Computed values

tetraarsenic triselenide (R-3m), external pressure of 1.5 GPa
functional: r2SCAN+D3(BJ)
a-axis lattice constant: 3.740 Å
c-axis length: 38.00 Å
D_calc: 5.806 g/cm³
nearest-neighbor distance averaged over all atoms: 2.602 Å

CuHg2GaTe3S (Cm), +3.6% biaxial strain in the (001) plane
functional: r2SCAN
volume per atom: 29.4 A^3/atom

MgAu₂SiSe₄ (Pmn2₁)
functional: SOGGA11
effective mass of electrons: 0.46 m_e

Mg₂CdTe₃ (Cmc2₁)
functional: HSE06
calculated E_gap: 2.71 eV

LaAl (Pm-3m)
functional: PET-OMAD-S (machine-learned potential)
volume per atom: 26.0 A^3/atom

Mg₂Zn₂STe₃ (Pm)
functional: HSE06
calculated minimum direct band gap: 1.561 eV

famatinite Cu3SbS4 (I-42m)
functional: PET-MAD-S 1.6 (machine-learned potential)
remark: without LO-TO splitting
highest Γ-point phonon frequency: 317 cm^-1
expt.: Cu3SbS4 (I-42m): highest zone-centre phonon 340 cm⁻¹ (nanostructure, micro-Raman)

CaSnSe₂ (R-3m)
functional: PBEsol on HSE06 bands + SOC
orientation-averaged electron mobility at 300 K: 131.3 cm² V⁻¹ s⁻¹
electron mobility (⊥ c, 300 K): 152.6 cm² V⁻¹ s⁻¹
c-axis electron mobility μ_n (300 K): 88.66 cm² V⁻¹ s⁻¹
p-type carrier mobility at 300 K (orientational average): 101.7 cm² V⁻¹ s⁻¹
in-plane (ab) hole mobility at 300 K: 92.47 cm² V⁻¹ s⁻¹
mobility of holes in the c direction at 300 K: 120.0 cm² V⁻¹ s⁻¹

arsenic trifluoride (Pna2₁), external pressure of 1.5 GPa
functional: HSE06+D3(BJ)
lowest optical-branch frequency at the BZ center (negative for an imaginary mode): 21.91 cm^-1

La₃Bi₆SbAs₂ (C2/m), under biaxial strain of -1% in the (010) plane
functional: r2SCAN
a-axis lattice constant: 12.46 Å
length of lattice vector b: 6.663 Å
c-axis length: 8.407 Å
D_calc: 9.325 g/cm³
nearest-neighbor distance averaged over all atoms: 3.218 Å
minimum distance from As to its nearest neighbors: 3.146 Å

Zr₆CuSi₂ (P-62m)
functional: PBEsol
VRH shear modulus G: 55.89 GPa
Hill-averaged Young's modulus: 146.3 GPa
second-order elastic constant C11: 201.4 GPa
second-order elastic constant C12: 84.03 GPa
second-order elastic constant C13: 101.4 GPa
second-order elastic constant C33: 171.7 GPa

Pd₂LiSn (Fm-3m)
functional: r2SCAN
electronic DOS in a window of about ±0.2 eV centered on the Fermi energy: 0.375 states/eV per atom
Fermi velocity averaged over the Fermi surface: 9.267 10⁵ m/s

Ru₃Si (Fm-3m)
functional: PBEsol
lowest optical-branch frequency at the BZ center (negative for an imaginary mode): 106.9 cm^-1

Mg3ZnS2Te2 (Pmm2)
functional: PET-MAD-S 1.6 (machine-learned potential)
enthalpy of formation: -1.18 eV atom⁻¹

MgCd5Ir4Ag2 (I4/mmm)
functional: r2SCAN
volume per atom: 16.9 A^3/atom

indium antimonide, external pressure of 3 GPa
functional: PET-OMAD-S+D3(BJ) (machine-learned potential)
volume per atom: 31.6 A^3/atom
expt.: InSb (F-43m) at ambient pressure: volume 34.12 Å³/atom (diffraction)